Computed values

PET-OMat-S (machine-learned potential) run on VFeSb (F-43m, #216), +0.5% uniaxial strain along [001] finished: mean lattice thermal conductivity at 300 K = 18.45 W/(m K), lattice thermal conductivity across the c axis at 300 K = 18.64 W/(m K), lattice thermal conductivity along the c axis at 300 K = 18.08 W/(m K), mean lattice thermal conductivity at 300 K with a single isotope of each element = 18.58 W/(m K) [measured: unstrained VFeSb (F-43m): thermal conductivity = 13 W/(m K) (300 K); unstrained VFeSb (half-Heusler, F-43m): thermal conductivity = 13 W/(m K) (298 K)]
DFT (PBEsol) run on ScTlSnBr6 (P312, #149), +0.75% uniaxial strain along [1-100] finished: mean electronic relative permittivity = 4.692, long-wavelength refractive index (mean over directions) = 2.166
HISS+SOC run on CdGaSbS (R3m, #160) finished: calculated band gap = 1.00 eV
HSE06+D3 run on S (Cmme, #67), at 4 GPa finished: lattice constant a = 3.749 Å, lattice constant b = 9.160 Å, lattice constant c = 4.790 Å, density = 2.590 g/cm³, mean distance to the nearest neighbour = 1.853 Å, shortest distance from S to its first shell of neighbours = 1.853 Å [measured: S (octahedral (orthorhombic), Fddd) at ambient pressure: density = 2.07 g/cm³ (273 K)]
MACE-MPA-0 (machine-learned potential) run on ordered Zr0.5Ti0.5Al3 (P4/mmm, #123) finished: lowest optical phonon at the zone centre (negative if imaginary) = 138.1 cm⁻¹
DFT (PBEsol) run on C (Fd-3m, #227), +3% biaxial strain in the (110) plane, other dimensions held finished: energy relative to the unstrained cell = 36.94 meV/atom, mean in-plane stress, positive in tension = 33.31 GPa
PET-OMat-S (machine-learned potential) run on MgMnO2 (P4/mmm, #123) (remark: not the ground state) finished: bulk modulus = 143 GPa
DFT (r2SCAN) run on Y2O3 (Pbcn, #60), at 20 GPa (remark: without LO-TO splitting) finished: highest zone-center phonon = 652 cm-1 [measured: Y2O3 (Ia-3) at ambient pressure: highest zone-centre phonon = 592 cm⁻¹ (powder, Raman)]
DFT (PBEsol) run on LuTlS2 (R-3m, #166) (remark: without LO-TO splitting) finished: highest zone-center phonon = 277 cm-1
DFT (r2SCAN) run on NiTeO (P4/nmm, #129) finished: volume = 17.7 Å³/atom
DFT (PBEsol) run on PbSnZn2Te4 (I-4, #82) finished: hole mass (harmonic mean over directions) = 0.633 m_e
hybrid DFT (HSE06) run on Cs2BiF6 (P-3m1, #164) finished: shear modulus (Hill average) = 8.07 GPa, Young's modulus (Hill average) = 21.10 GPa, elastic constant C11 = 32.11 GPa, elastic constant C12 = 14.34 GPa, elastic constant C13 = 12.67 GPa, elastic constant C33 = 23.56 GPa